Formula & Symmetry & System & observed & Theory & Result \\
\hline
MgO2 & R-3m & no spin & MgO2 (Pa-3): optical gap = 4.41 eV (nanostructure, UV-Vis absorption) & r2SCAN+rVV10 & calculated bandgap 3.15 eV \\
LuCuIn & P-62m & - & - & r2SCAN & net magnetic moment μ 0.00 μB/atom \\
Ca3Sc2Si3O12 garnet & - & - & - & the Bethe-Salpeter equation (on r2SCAN's bands) & lowest singlet exciton binding energy from the Bethe–Salpeter equation 0.808 eV; energy difference ΔE between the first non-dark singlet state and the lowest singlet state 131 meV; exciton singlet–triplet splitting 124.5 meV \\
LiTiCl4 & I-4m2 & - & - & r2SCAN+rVV10 & net magnetic moment μ 0.00 μB/atom \\
BaCoO2 & Imma & - & - & r2SCAN & largest site-resolved magnetic moment 2.22 μB; saturation magnetization 0.00 T; Fermi-level spin polarization magnitude 0.0 %; magnetic energy difference ΔE = E_other − E_FM (lowest-energy other order) -172.7 meV per magnetic atom \\
K2CdSiS4 & C2 & - & - & r2SCAN+rVV10 & density 2.81 g/cc; energy relative to competing phases 30 meV per atom; cohesive energy (E_coh) 3.69 eV per atom \\
Ni3Mn2O6 & C2 & - & - & r2SCAN+U & largest site-resolved magnetic moment 3.35 μB; saturation magnetization 0.63 T; magnetic energy difference ΔE = E_other − E_FM (lowest-energy other order) -47 meV per magnetic atom \\
BaRh3Pb2 & P6mm & no spin & - & r2SCAN & V/N 22.3 Å^3/atom \\